First-principles data

1. HfTi4Se10 (P-3m1), +1.6% biaxial strain in the (0001) plane: PBE+D3(BJ) (remark: doubtful: the average over energy may be far from the value at the Fermi level itself, and can even change the other way) density of states within about 0.4 eV of the Fermi level 0.292 states/eV per atom
2. Sc3AlN4 (R-3m), +0.75% biaxial strain in the (10-10) plane: GGA-PBE energy relative to the unstrained cell 1.700 meV/atom, mean in-plane stress, positive in tension 3.345 GPa
3. alpha-Sn (Fd-3m), +1.5% biaxial strain in the (001) plane: PET-OMat-S (machine-learned potential) energy relative to the unstrained cell 1.909 meV/atom, mean in-plane stress, positive in tension 0.577 GPa
4. La2ScFeO6 (R-3): PBE+U largest spin moment on one atom 3.990 μB
5. Lu3Pt2CoBi3 (Imm2): GGA-PBE formation energy -0.72 eV per atom
6. MgSiP2 (R-3m): MACE-MPA-0 (machine-learned potential) formation energy -0.24 eV per atom
7. Y2TaNbO8 (P2), at 4 GPa: PET-OMAD-S (machine-learned potential) volume 11.8 Å³ per atom
8. AlB6As7 (Fmm2): PBE+D3(BJ) density of states within about 0.4 eV of the Fermi level 0.088 states/eV per atom
9. diamond-cubic Ge (Fd-3m): DFT-LDA Poisson's ratio (Hill average) 0.220, Vickers hardness (empirical estimate) 7.588 GPa, longitudinal speed of sound in a polycrystal 5.093 km/s, transverse speed of sound in a polycrystal 3.050 km/s, elastic Debye temperature 356.8 K; vs lab value: Poisson's ratio 0.207 (isotropic average of measured elastic constants), Knoop hardness 780 kgf/mm², or 7.65 GPa (diamond, 300 K), longitudinal speed of sound 5400 m/s, transverse speed of sound 3.207 km/s (cubic, 0 K), Debye temperature 370 K (diamond, 0 K)
10. cubic InN, -2.4% biaxial strain in the (001) plane: GGA-PBEsol lowest optical phonon at the zone centre (negative if imaginary) 458.2 cm⁻¹
11. Hf3Mo3C2N4 (P-3m1), at 10 GPa: SevenNet-0 (machine-learned potential) volume 11.0 Å³ per atom
12. L10 CoNi (P4/mmm), at 15 GPa: GGA-PBEsol density of states within about 0.2 eV of the Fermi level 1.014 states/eV per atom, mean Fermi velocity 3.623 10⁵ m/s, spin polarisation near the Fermi level -72.28 %, largest spin moment on one atom 1.682 μB; vs lab value: CoNi (alloy, Fm-3m) at ambient pressure: ordered moment 1.8 μB (for Co, neutron diffuse scattering)
13. In2SSe2 (P3m1), at 6 GPa: PBE+D3(BJ) volume 21.8 Å³ per atom
14. PtPdSi2 (Pmn21), +3.38% shear strain between [001] and [100]: GGA-PBEsol mean distance to the nearest neighbour 2.419 Å, shortest distance from Pt to its first shell of neighbours 2.424 Å, longest distance from Pt to its first shell of neighbours 2.920 Å
15. CdZnGa4O8 (F-43m): GFN1-xTB (tight binding) lowest optical phonon at the zone centre (negative if imaginary) 72.58 cm⁻¹
16. SnSi7C4Ge4 (P3m1): GGA-PBEsol volume 16.0 Å³ per atom
17. GeSiO4 (C2221), +2% biaxial strain in the (001) plane: revPBE+D3 energy relative to the unstrained cell 2.287 meV/atom, mean in-plane stress, positive in tension 1.341 GPa
18. PtNiS2 (Pmmm): SevenNet-l3i5 (machine-learned potential) volume 17.5 Å³ per atom
19. Cs2AgSbCl6 double perovskite: DFT-LDA electron effective mass 0.34 electron masses
20. orthorhombic MgSiN2, +1% uniaxial strain along [100]: GGA-PBEsol electron effective mass 0.35 electron masses
21. CuAlF2Cl2 (P4mm): PBE+D3(BJ) (remark: doubtful) hole mass (harmonic mean over directions) 3.407 m_e
22. Au3In2 (P-3m1): GGA-PBE formation energy -0.18 eV per atom
23. NbMo2 (Fmmm): vdW-DF-cx bulk modulus 249 GPa
24. NiBN2 (P-6m2): rev-vdW-DF2 volume 11.3 Å³ per atom